Calculated properties

Task: estimate the r2SCAN+D3(BJ)-ATM result for AsPO5 (space group #9) (remark: doubtful).
Answer: harmonic average of the effective mass of holes over crystal directions 4.947 mₑ

Task: estimate the PBE result for Cd2ZnS2Se (space group #156) ([11-20] axis strained by +3.6%, remaining dimensions unchanged).
Answer: strain-induced change in total energy 7.587 meV per atom and σ (uniaxial, tension positive) 2.876 GPa

Q: What does PBE give for Nb4VN5 (space group R-3m)?
A: The N(E) within ~0.2 eV of E_F is 0.587 states/eV per atom.

Task: estimate the PBE result for a nanosheet of In2SeS (biaxial in-plane strain ε = -2%) (remark: doubtful).
Answer: electron affinity (EA) 4.49 eV

Q: What does rev-vdW-DF2+U give for TiHf2O6 (space group #21) (under +1.2% shear between [100] and [010]) (remark: doubtful: it includes the strain energy of another functional's geometry)?
A: The strain-induced change in total energy is 0.139 meV per atom.

Q: What does rev-vdW-DF2 give for PdSeS (space group #29)?
A: The distance from selenium to the furthest atom in its first coordination sphere is 2.477 Å.

Q: What does HSE06@PBE give for Mg6CdZnO8 (space group P2/m) (+0.5% biaxial strain in the (010) plane)?
A: The calculated E_g (direct) is 4.364 eV.

Q: What does HSE06 give for ZnCdHfGeO6 (space group R3)?
A: The calculated energy band gap is 4.02 eV.

Q: What does HSE06@PBE give for a sheet of CdI2 (+3% biaxial strain in its plane)?
A: The calculated E_g (direct) is 3.634 eV.

Q: What does PBE give for Heusler Co2MnGa (space group #225)?
A: The N(E) within ~0.2 eV of E_F is 0.589 states/eV per atom, the mean magnitude of the group velocity on the Fermi surface is 2.013 10⁵ m/s, the spin polarization P close to the Fermi level is 67.84 %, the polycrystalline shear modulus in the Voigt-Reuss-Hill approximation is 87.25 GPa, the Young's modulus (Voigt–Reuss–Hill average) is 227.3 GPa and the single-crystal elastic constant C11 is 247.2 GPa.

Q: What does PET-MAD-S 1.6 (machine-learned potential) give for AgLaNb2O7 (space group #119) (at 2.5 GPa)?
A: The average volume per atom is 14.3 Å³ per atom.
Measurements on AgLaNb2O7 (I41/acd) at ambient pressure find a volume of 14.63 Å³/atom (diffraction).

Task: estimate the PBE result for LaAgV2O6 (space group #123) (at 2 GPa).
Answer: N(E) within ~0.2 eV of E_F 0.268 states/eV per atom and maximum atom-resolved spin moment 0.752 μ_B